SevenNet-l3i5 (machine-learned potential) run on AgBS2 (I-42d) finished: E_form = -0.22 eV per atom
sX-LDA run on M'-type yttrium tantalate, [010], [100] shear strain component = +4.5% finished: theoretical electronic band gap = 5.37 eV [experiment: YTaO4 (P2/c): optical gap 5.1 eV (at an unstated temperature, from absorption and luminescence, on a powder)]
DFT (LDA) run on C3 Ge2 Si4 Sn1 (Cm) (remark: doubtful: it includes the strain energy of another functional's geometry) finished: E_form = 0.25 eV per atom
hybrid DFT (HSE06) run on CsCl-type RhIn (Pm3̄m), biaxial ε∥ = -3%, (001) plane finished: mean density of states in a window of roughly ±0.2 eV centred on EF = 0.241 states/eV per atom, Fermi-surface average of vF = 9.063 10⁵ m/s, average in-plane stress (tensile positive) = -1.444 GPa
PET-OMat-S (machine-learned potential) run on Ca2 F1 N2 (C2/c) finished: softest optical mode frequency at q = 0 (negative if unstable) = 127.6 cm⁻¹
DFT (r2SCAN) run on O3 Sr4 (P4̄3m) (remark: doubtful: two programs disagree under PBEsol) finished: highest Gamma-point phonon wavenumber of the calculated cell = 359.1 cm⁻¹
DFT (LDA) run on Rb2PbSb2 (Ibam) (remark: doubtful: it includes the strain energy of another functional's geometry) finished: E_form = -0.23 eV per atom
HSE12s run on Be1 Te2 Zn1 (P4̄m2), under uniaxial strain of -0.8% in the [110] direction finished: theoretical smallest direct gap = 2.776 eV
SCAN run on quaternary Heusler MnCoNiSn (F4̄3m) finished: mean density of states in a window of roughly ±0.2 eV centred on EF = 0.233 states/eV per atom, Fermi-surface average of vF = 7.635 10⁵ m/s, spin polarization P close to the Fermi level = 35.83 %, maximum local spin moment = 3.833 μB
optB88-vdW run on La1 Ni1 Sn1 (P4/nmm) finished: mean density of states in a window of roughly ±0.2 eV centred on EF = 0.692 states/eV per atom
DFT (PBEsol) run on In1 Ni1 Sb1 (F4̄3m) finished: mean density of states in a window of roughly ±0.4 eV centred on EF = 0.413 states/eV per atom
hybrid DFT (HSE06) run on Br1 I1 O1 Sr2 (Ima2), biaxial ε∥ = +1.5%, (100) plane finished: theoretical electronic band gap = 4.60 eV
hybrid DFT (HSE06) run on Cd1 Cu2 S4 Ti1 (I4̄2m), under uniaxial strain of -1% in the [100] direction finished: theoretical smallest direct gap = 1.832 eV
hybrid DFT (HSE06) run on silver aluminium selenide (P3m1), under uniaxial strain of +0.75% in the [11̄00] direction finished: mean strain normal to the load axis = -0.203 %
rev-vdW-DF2 run on La1 S2 Sc1 (P4/mmm) finished: mean density of states in a window of roughly ±0.2 eV centred on EF = 0.674 states/eV per atom, Fermi-surface average of vF = 5.389 10⁵ m/s
DFT (PBEsol) run on Al2 Ga1 Zr1 (P4/mmm) finished: mean density of states in a window of roughly ±0.2 eV centred on EF = 0.449 states/eV per atom, Fermi-surface average of vF = 7.241 10⁵ m/s, Voigt–Reuss–Hill shear modulus = 57.99 GPa, VRH Young's modulus = 147.2 GPa, elastic stiffness constant C11 = 177.6 GPa, elastic stiffness constant C12 = 83.45 GPa
DFT (PBEsol) run on As2 Ca1 Mg3 N6 (P1) finished: mh* (harmonic average over directions) = 1.474 m_0, Voigt–Reuss–Hill shear modulus = 63.09 GPa, VRH Young's modulus = 162.4 GPa, highest Gamma-point phonon wavenumber of the calculated cell = 843.3 cm⁻¹, ΔE_mix vs. Cmc21 Mg₂AsN₃ and Cmc21 Ca₂AsN₃ = 13.67 meV atom⁻¹, Poisson's ratio (Voigt–Reuss–Hill average) = 0.287
hybrid DFT (HSE06) run on NaLaIn2Cl6 (R3) (remark: without LO-TO splitting) finished: highest optical phonon frequency at Γ = 251 cm⁻¹
SG4 run on orthorhombic BaSi2 (Pnma), +1.6% biaxial strain in the (010) plane, other dimensions held finished: strain energy per atom = 3.162 meV atom⁻¹, average in-plane stress (tensile positive) = 1.155 GPa
DFT (r2SCAN) run on Mg2Pd (I4/mmm), on the lattice of Ti2Pd (remark: without LO-TO splitting) finished: highest optical phonon frequency at Γ = 351 cm⁻¹
r2SCAN+D4 run on CdAg (P4/nmm) (remark: doubtful: it includes the strain energy of another functional's geometry) finished: E_form = -0.03 eV per atom [experiment: Ag0.5Cd0.5 (alloy, Pm-3m): formation enthalpy -7.74 kJ/mol (304 K, liquid tin solution calorimetry)]
DFT (r2SCAN) run on Gd1 Ge2 Mg1 Pt1 (I4̄m2) finished: mean density of states in a window of roughly ±0.2 eV centred on EF = 0.219 states/eV per atom, spin polarization P close to the Fermi level = -16.74 %, Voigt–Reuss–Hill shear modulus = 57.53 GPa, VRH Young's modulus = 146.0 GPa, elastic stiffness constant C11 = 169.4 GPa, elastic stiffness constant C12 = 66.32 GPa
DFT (r2SCAN) run on ScZnIn2 (P4/mmm) (remark: without LO-TO splitting) finished: highest optical phonon frequency at Γ = 235 cm⁻¹
DFT (r2SCAN) run on Cs4 Pt2 S2 Se1 Te1 (Cm) finished: length of lattice vector a = 8.764 Å, b = 10.81 Å, length of lattice vector c = 7.634 Å, mass density = 6.096 g/cm^3, mean nearest-neighbour (NN) spacing = 2.893 Å, β angle of the conventional unit cell = 116.0 °